First-principles data

Crystal; Symmetry; Case; Theory; Result; lab value
monoclinic ZnZrNb2O8; #15; -; HSE06; "calculated direct gap Eg^dir 4.96 eV; calculated fundamental gap including spin–orbit effects 4.85 eV"; -
A15 Ti3Ir; Pm-3n; (111) surface; r2SCAN; surface energy per unit area 2.12 J/m²; -
double perovskite Sr2NiMoO6; #87; -; HSE06; calculated band gap 3.38 eV; Sr2NiMoO6 (I4/m): band gap = 2.1 eV (nanostructure, optical absorption)
Bi16Mg7InO48; Fmmm; -; r2SCANh; enthalpy of formation -1.33 eV per atom; -